formula & space group & theory & result & experiment \\
\hline
triclinic Al7 As1 Ca1 Cd1 Mn11 O48 Si11 & P1, No. 1 & r2SCAN+U & theoretical minimum direct band gap 2.39 eV; theoretical band gap in the presence of spin-orbit coupling 2.37 eV & - \\
monoclinic F5 In1 O8 P2 Sn2 & P2$_1$/c, No. 14 & r²SCAN & K$_0$ 59 GPa & - \\
monoclinic Bi1 Nb2 S4 & C2/m, No. 12 & r2SCAN+rVV10 & magnetic moment per atom 0.00 μ_B/atom & - \\
post-perovskite magnesium metagermanate & - & r²SCAN & mean atomic volume 9.1 Å3/atom & MgGeO3 (C2/c): volume = 10.88 Å³/atom (293 K, diffraction) \\
cubic Bi4 Cu3 La3 & I$\bar{4}$3d, No. 220 & HSEsol & theoretical minimum direct band gap 0.59 eV; crystal density 9.71 g/cm³; E$_{hull}$ (compound itself excluded from the hull) -37 meV per atom & - \\
rhombohedral Bi12 Hf1 O24 Os1 Y2 & R$\bar{3}$, No. 148 & HSE06 & theoretical energy band gap 1.72 eV & - \\
tetragonal Ca3 Mg2 Se5 & I$\bar{4}$, No. 82 & r2SCAN+rVV10 & K$_0$ 58 GPa & - \\
orthorhombic As1 Hf4 N4 Te1(001) surface & Pmmm, No. 47 & r²SCAN & E$_{vac}$ − E$_F$ 6.21 eV & - \\
monoclinic Mg10 Ni3 O16 & C2/m, No. 12 & r2SCAN+U & mean atomic volume 9.8 Å3/atom & - \\
Ag2MoO4 & Fd-3m & r2SCAN+U+rVV10 & magnetic moment per atom 0.00 μ_B/atom & - \\
tetragonal Ge2 Hf2 Se1 Te1 & P4mm, No. 99 & r2SCAN+rVV10 & mean atomic volume 20.6 Å3/atom & - \\
tetragonal K4 S1 Se1 & P4/mmm, No. 123 & HSE06 & mean atomic volume 36.0 Å3/atom & - \\
rhombohedral F12 Hg1 Na2 Sn2 & R$\bar{3}$, No. 148 & r2SCAN+rVV10 & formation energy from the elements -2.67 eV atom⁻¹ & - \\
monoclinic Be8 Se9 & Cm, No. 8 & HSE06 & theoretical minimum direct band gap 0.82 eV & - \\
tetragonal Au2 Nb1 Rh2 Ti2 & I4/mmm, No. 139 & r²SCAN & crystal density 11.70 g/cm³; E$_{hull}$ (compound itself excluded from the hull) 83 meV per atom; crystal binding energy relative to isolated atoms 5.30 eV atom⁻¹; DOS(E$_F$) 0.77 per eV per atom & - \\
CsKCa6Si2As2 & R3m & r²SCAN & shear modulus 15 GPa; modulus of elasticity 36 GPa & - \\